Computed values

- Al₈GaB₁₅P₂₄ [P3m1]: B3PW91 calculated widest gap near the Fermi level 1.430 eV, calculated gap between filled and empty levels 1.430 eV
- Y2Zr2O7 [C2/m], N substituting for O (4-fold site), 1 in 21: DD-RSH-CAM (remark: doubtful) calculated widest gap near the Fermi level 4.280 eV
- Pb₃Zr₂TiO₉ [P3m1]: SCAN0 calculated widest gap near the Fermi level 5.012 eV, calculated gap between filled and empty levels 5.012 eV
- Zn₆S₃Se₂Te [Cm]: mBEEF calculated widest gap near the Fermi level 1.649 eV, calculated gap between filled and empty levels 1.649 eV
- wolframite InTaO₄: DD-RSH-CAM calculated widest gap near the Fermi level 6.631 eV, calculated gap between filled and empty levels 6.631 eV
- Mg₂Zn₅O₇ [Imm2]: DFT (PBEsol) calculated widest gap near the Fermi level 1.065 eV, calculated gap between filled and empty levels 1.065 eV
- β-B₃Si, Li at the B position (Li_B) (site 2 of 4), sublattice concentration 1/48: HSEsol calculated widest gap near the Fermi level 0.280 eV, calculated gap between filled and empty levels 0.109 eV [experiment: undoped B3Si (Imma): band gap 2.0 eV (diffuse reflectance)]
- ilmenite LiNbO₃, Ni at the Li position (Ni_Li), sublattice concentration 1/8: HSE06 hybrid DFT calculated widest gap near the Fermi level 4.237 eV, calculated gap between filled and empty levels 0.000 eV, net spin moment of the cell 1 μB, largest spin moment on one atom 1.576 μB [experiment: undoped LiNbO3 (trigonal, R3c): band gap 4.2 eV (single crystal)]
- ordered In₀.₄Al₀.₆N [R3m], neutral N vacancy (V_N) (site 4 of 5), 40-atom supercell: HISS (remark: doubtful) calculated widest gap near the Fermi level 2.237 eV, net spin moment of the cell 1 μB
- BeZnS₂ [I-42d], boron incorporated on the zinc sublattice, substitution level 1/8: HSE06 hybrid DFT calculated widest gap near the Fermi level 3.301 eV, calculated gap between filled and empty levels 0.000 eV, largest spin moment on one atom 0.206 μB
- Cu₂ZnSiS₄ [Pmn2₁], As at the Si position (As_Si), sublattice concentration 1/4: HSE06 hybrid DFT calculated widest gap near the Fermi level 1.092 eV, calculated gap between filled and empty levels 0.667 eV, net spin moment of the cell 1 μB, largest spin moment on one atom 0.142 μB [experiment: undoped Cu2ZnSiS4 (orthorhombic, wurtzite-derived, Pmn21): band gap 3.25 eV]
- CdGa₂O₄ [P4̄2m], Ge at the Ga position (Ge_Ga), sublattice concentration 1/8: HSE06 hybrid DFT calculated widest gap near the Fermi level 2.829 eV, calculated gap between filled and empty levels 0.000 eV [experiment: undoped CdGa2O4 (Fd-3m): band gap 3.5 eV (powder, diffuse reflectance)]
- Pb4SeTe3 [Cmmm], neutral Pb vacancy (next to 2 Se and 4 Te), 32-atom cell: r2SCAN meta-GGA calculated widest gap near the Fermi level 0.958 eV, calculated gap between filled and empty levels 0.000 eV
- ordered CsNa₀.₅Li₀.₅Te [P4̄m2]: r2SCAN meta-GGA calculated widest gap near the Fermi level 2.724 eV, calculated gap between filled and empty levels 2.724 eV
- Zn4SeTe3 [P-43m], neutral Te interstitial, 32-atom cell: RS-DDH calculated widest gap near the Fermi level 1.927 eV, calculated gap between filled and empty levels 1.927 eV
- Al₇P₅As₂ [R3m], Te at the As position (Te_As) (site 1 of 2), sublattice concentration 1/8: HSE06 hybrid DFT calculated widest gap near the Fermi level 1.917 eV, calculated gap between filled and empty levels 0.000 eV